Simulation summary

When Pb2BeSn2Te5 (space group P4mm) is calculated with PET-MAD-S 1.6 (machine-learned potential) (remark: without LO-TO splitting), the highest Γ-point phonon frequency is 381 cm^-1.

We ran DFT (PBE) on rhombohedral Sb (space group R-3m) (+1.5% uniaxial strain along [0001], other dimensions held) (remark: without LO-TO splitting) and found that its highest Γ-point phonon frequency is 148 cm^-1. In experiments on Sb (R-3m), the highest zone-centre phonon is 150 cm⁻¹ (at room temperature, by Raman spectroscopy, on crystalline antimony of 99.999% purity).

We ran PET-OMAD-S (machine-learned potential) on Hf2TiC3 (space group Immm) (remark: without LO-TO splitting) and found that its highest Γ-point phonon frequency is 660 cm^-1.

We ran DFT (PBE) on tetragonal zirconium oxysulfide ((001)-plane biaxial strain: +1%) (remark: without LO-TO splitting) and found that its highest Γ-point phonon frequency is 536 cm^-1.

When GeSi5 (space group I-4m2) (-2.25% biaxial strain in the (001) plane) is calculated with DFT-LDA (remark: without LO-TO splitting), the highest Γ-point phonon frequency is 512 cm^-1.

When LaCu₂In (space group Fm3̄m, No. 225) is calculated with WC (remark: without LO-TO splitting), the highest Γ-point phonon frequency is 170 cm^-1.

When hexagonal sodium phosphide is calculated with DFT (PBE) (remark: without LO-TO splitting), the highest Γ-point phonon frequency is 237 cm^-1.

We ran vdW-DF-cx on ordered Mg₀.₅Zn₀.₅Se (space group P3m1, No. 156) (+1.6% equibiaxial strain in (0001), other strain components zero) (remark: without LO-TO splitting) and found that its highest Γ-point phonon frequency is 286 cm^-1.

When Nb₂CO (space group R3̄m, No. 166) is calculated with SevenNet-l3i5 (machine-learned potential) (remark: without LO-TO splitting), the highest Γ-point phonon frequency is 678 cm^-1.

When Ta₂S₅ (space group Cmmm, No. 65) is calculated with SevenNet-0 (machine-learned potential) (remark: without LO-TO splitting), the highest Γ-point phonon frequency is 414 cm^-1.

When PdTe₂ (palladium ditelluride) (space group Pa3̄, No. 205) (at p = 3 GPa) is calculated with DFT (PBEsol) (remark: without LO-TO splitting), the highest Γ-point phonon frequency is 184 cm^-1.

When MoWO6 (space group P4mm) is calculated with PET-OMAD-S (machine-learned potential) (remark: without LO-TO splitting), the highest Γ-point phonon frequency is 997 cm^-1.

We ran MACE-MPA-0 (machine-learned potential) on InGaAlSb₃ (space group Cm, No. 8) (remark: without LO-TO splitting) and found that its highest Γ-point phonon frequency is 286 cm^-1.

We ran PET-MAD-S 1.6 (machine-learned potential) on ordered Sc₀.₂₅In₀.₇₅N (space group Pm3̄m, No. 221) (uniaxially strained by -2.4% along [111]) (remark: without LO-TO splitting) and found that its highest Γ-point phonon frequency is 518 cm^-1.

We ran DFT (PBEsol) on MgCu2-type ScAl₂ (remark: without LO-TO splitting) and found that its highest Γ-point phonon frequency is 474 cm^-1.

We ran PET-MAD-S 1.6 (machine-learned potential) on K₂CuBiBr₆ (space group Fm3̄m, No. 225) (remark: without LO-TO splitting) and found that its highest Γ-point phonon frequency is 190 cm^-1.

We ran PET-OMat-S (machine-learned potential) on ordered Ta₀.₅Nb₀.₅O₂ (space group Cmmm, No. 65) (remark: without LO-TO splitting) and found that its highest Γ-point phonon frequency is 666 cm^-1.

We ran DFT (PBEsol) on CdTe (cadmium telluride) ((110)-plane biaxial strain: -0.5%) (remark: without LO-TO splitting) and found that its highest Γ-point phonon frequency is 143 cm^-1. When unstrained CdTe (F-43m) is measured, the highest zone-centre phonon is 141 cm⁻¹ (Raman scattering).

We ran PET-OMat-S (machine-learned potential) on PtLi₄ (space group Im3̄m, No. 229) (remark: without LO-TO splitting) and found that its highest Γ-point phonon frequency is 436 cm^-1.

We ran Tersoff (force field) on ordered Ge₀.₇Si₀.₃ (space group R3m, No. 160) (remark: without LO-TO splitting) and found that its highest Γ-point phonon frequency is 499 cm^-1.

We ran PET-OMat-S (machine-learned potential) on YbMg₂Sb₂ (space group P3̄m1, No. 164) ((0001)-plane biaxial strain: -0.75%) (remark: doubtful: it relaxed to a cell whose proportions differ from the given one's by over 8%; without LO-TO splitting) and found that its highest Γ-point phonon frequency is 227 cm^-1.

When Hf₅CB₄ (space group R3̄m, No. 166) is calculated with MACE-MPA-0 (machine-learned potential) (remark: without LO-TO splitting), the highest Γ-point phonon frequency is 504 cm^-1.

We ran DFT (PBEsol) on SrGa₂ (strontium digallide) (space group P6/mmm, No. 191) (-4.5% uniaxial deformation along [11̄00], cell otherwise fixed) (remark: without LO-TO splitting) and found that its highest Γ-point phonon frequency is 256 cm^-1.

When ordered CdTe₀.₂₅S₀.₇₅ (space group P4̄3m, No. 215) is calculated with DFT-LDA (remark: without LO-TO splitting), the highest Γ-point phonon frequency is 272 cm^-1.